Computed values

With DFT (PBE), we obtain for α-Ga₄GeO₈ [C2/m, #12] (under 6 GPa) a lattice constant a of 12.11 Å, a lattice constant b of 3.030 Å, a lattice constant c of 9.464 Å, a density of 5.618 g/cm³, a mean distance to the nearest neighbour of 1.858 Å and a shortest distance from Ga to its first shell of neighbours of 1.829 Å. As measured, Ga4GeO8 (C2/m) has a = 12.169, b = 3.005, c = 9.414 Å (diffraction, on the paper's own axes).
With DFT (PBEsol), we obtain for AlIn₂Sc₂N₅ [Imm2, #44] a lattice constant a of 3.150 Å, a lattice constant b of 4.535 Å, a lattice constant c of 15.75 Å, a density of 6.148 g/cm³ and a mean distance to the nearest neighbour of 2.183 Å.
Calculations on GeSiN₂O [P2₁, #4] (biaxially strained by -0.75% in the (010) plane) with DFT (PBEsol) yield a lattice constant a of 5.332 Å, a lattice constant b of 4.995 Å, a lattice constant c of 5.348 Å, a density of 3.779 g/cm³, a mean distance to the nearest neighbour of 1.696 Å and a shortest distance from Si to its first shell of neighbours of 1.633 Å.
Calculations on TbNi2Sn2 [P4/nmm] with DFT (PBE) yield a lattice constant a of 4.374 Å and a lattice constant c of 10.18 Å.
With r2SCAN meta-GGA, we obtain for NbTiSiGe [Pmm2, #25] a lattice constant a of 3.585 Å, a lattice constant b of 7.581 Å, a lattice constant c of 4.658 Å, a density of 6.334 g/cm³, a mean distance to the nearest neighbour of 2.603 Å and a shortest distance from Nb to its first shell of neighbours of 2.572 Å.
Calculations on SnSi4C5 [R3m] with DFT-LDA yield a lattice constant a of 3.162 Å, a lattice constant c of 38.95 Å, a density of 4.299 g/cm³, a mean distance to the nearest neighbour of 1.890 Å, a shortest distance from Sn to its first shell of neighbours of 2.042 Å and a longest distance from Sn to its first shell of neighbours of 2.176 Å.
Calculations on cubic perovskite cesium lead bromide (under 3 GPa) with DFT (PBEsol) yield a lattice constant a of 5.656 Å, a density of 5.322 g/cm³, a mean distance to the nearest neighbour of 3.062 Å, a shortest distance from Pb to its first shell of neighbours of 2.828 Å, a longest distance from Pb to its first shell of neighbours of 2.828 Å and a change in volume of -10.23 %. In the lab, CsPbBr3 (cubic perovskite, Pm-3m) at ambient pressure shows a = 5.874 Å. In the lab, CsPbBr3 (orthorhombic, Pnma) at ambient pressure shows a density of 4.86 g/cm³.
With DFT (PBEsol), we obtain for NbPSe [Immm, #71] a lattice constant a of 3.429 Å, a lattice constant b of 4.806 Å, a lattice constant c of 12.40 Å, a density of 6.596 g/cm³, a mean distance to the nearest neighbour of 2.507 Å and a shortest distance from P to its first shell of neighbours of 2.265 Å. In the lab, it shows a = 3.462, b = 4.821, c = 12.33 Å (diffraction, on the paper's own axes).
Calculations on AlSc₂YN₄ [I-4m2, #119] with DFT (PBE) yield a lattice constant a of 4.590 Å, a lattice constant c of 8.973 Å, a density of 4.599 g/cm³ and a mean distance to the nearest neighbour of 2.191 Å.
With DFT (PBEsol), we obtain for Ga₂InP₃ [Imm2, #44] a lattice constant a of 3.936 Å, a lattice constant b of 11.83 Å, a lattice constant c of 5.597 Å, a density of 4.423 g/cm³ and a mean distance to the nearest neighbour of 2.381 Å.
With DFT (PBEsol), we obtain for Fe₃MnLa₄Si₄ [P-4m2, #115] a lattice constant a of 4.061 Å, a lattice constant c of 14.03 Å, a density of 6.393 g/cm³, a mean distance to the nearest neighbour of 2.546 Å, a shortest distance from Fe to its first shell of neighbours of 2.310 Å and a longest distance from Fe to its first shell of neighbours of 2.332 Å.
Calculations on Cd₅MgSe₃Te₃ [P3m1, #156] (-1% [0001] uniaxial strain) with DFT (PBEsol) yield a lattice constant a of 4.455 Å, a lattice constant c of 21.54 Å, a density of 5.409 g/cm³, a mean distance to the nearest neighbour of 2.691 Å, a shortest distance from Se to its first shell of neighbours of 2.624 Å and a longest distance from Se to its first shell of neighbours of 2.680 Å.
Calculations on ScVSi2 [Pmn21] (-2% biaxial strain in the (001) plane) with DFT (PBE) yield a lattice constant a of 3.548 Å, a lattice constant b of 6.619 Å, a lattice constant c of 5.117 Å, a density of 4.203 g/cm³, a mean distance to the nearest neighbour of 2.464 Å and a shortest distance from Si to its first shell of neighbours of 2.380 Å.
Calculations on CdMn₂O₄ (cadmium manganite) [Fddd, #70] with PBE+U yield a lattice constant a of 8.350 Å, a lattice constant b of 8.446 Å and a lattice constant c of 9.959 Å.
With PBE+U, we obtain for NiMnGeO₄ [Imma, #74] a lattice constant a of 6.055 Å, a lattice constant b of 11.97 Å and a lattice constant c of 8.619 Å.
Calculations on ordered InSb₀.₇₅As₀.₂₅ [P-43m, #215] with DFT (PBEsol) yield a lattice constant a of 6.415 Å, a density of 5.657 g/cm³ and a mean distance to the nearest neighbour of 2.731 Å.
Calculations on AlTi₂N [P6₃/mmc, #194] with DFT (PBE) yield a lattice constant a of 2.995 Å, a lattice constant c of 13.64 Å, a density of 4.287 g/cm³, a mean distance to the nearest neighbour of 2.271 Å, a shortest distance from N to its first shell of neighbours of 2.083 Å and a longest distance from N to its first shell of neighbours of 2.083 Å. Experiment gives AlTi2N (P63/mmc) a = 2.987 Å (powder, X-ray diffraction) and a density of 4.3 g/cm³.
Calculations on ZrNb2MoN4 [P-3m1] (+1% biaxial strain in the (11-20) plane) with DFT (PBEsol) yield a lattice constant a of 2.944 Å, a lattice constant c of 11.71 Å, a density of 8.178 g/cm³, a mean distance to the nearest neighbour of 2.206 Å, a shortest distance from Zr to its first shell of neighbours of 2.322 Å and a longest distance from Zr to its first shell of neighbours of 2.326 Å.
With PBE+U, we obtain for CrK₃O₃ [I-43m, #217] a lattice constant a of 10.80 Å.
Calculations on MoNb₃Ta₂C₆ [P3m1, #156] with DFT (PBEsol) yield a lattice constant a of 3.133 Å, a lattice constant c of 15.30 Å, a density of 10.32 g/cm³, a mean distance to the nearest neighbour of 2.206 Å, a shortest distance from Ta to its first shell of neighbours of 2.201 Å and a longest distance from Ta to its first shell of neighbours of 2.214 Å.
Calculations on phenacite-type germanium nitride (+1% [0001] uniaxial strain) with DFT (PBE) yield a lattice constant a of 8.106 Å, a lattice constant c of 3.142 Å, a density of 5.087 g/cm³, a mean distance to the nearest neighbour of 1.855 Å, a shortest distance from N to its first shell of neighbours of 1.850 Å and a longest distance from N to its first shell of neighbours of 1.863 Å. Experiment gives unstrained Ge3N4 (P63/m) a = 8.038, c = 3.074 Å (powder). Experiment gives unstrained Ge3N4 (hexagonal) a density of 5.25 g/cm³ (powder, 298 K).
With DFT (PBEsol), we obtain for Pd3Ni5 [Pm] (+2.4% biaxial strain in the (001) plane) a lattice constant a of 4.588 Å, a lattice constant b of 2.677 Å, a lattice constant c of 8.143 Å, a density of 10.17 g/cm³, a mean distance to the nearest neighbour of 2.468 Å and a shortest distance from Pd to its first shell of neighbours of 2.524 Å.
Calculations on AlGa₂N₃ [P3m1, #156] (+0.8% [0001] uniaxial strain) with DFT (PBEsol) yield a lattice constant a of 3.148 Å, a lattice constant c of 7.780 Å, a density of 5.185 g/cm³, a mean distance to the nearest neighbour of 1.922 Å, a shortest distance from Ga to its first shell of neighbours of 1.939 Å and a longest distance from Ga to its first shell of neighbours of 1.967 Å.
Calculations on Li2TaNbO6 [R-3] (+1.6% biaxial strain in the (0001) plane) with DFT (PBEsol) yield a lattice constant a of 5.244 Å, a lattice constant c of 13.57 Å, a density of 5.916 g/cm³, a mean distance to the nearest neighbour of 1.995 Å, a shortest distance from Li to its first shell of neighbours of 2.032 Å and a longest distance from Li to its first shell of neighbours of 2.032 Å.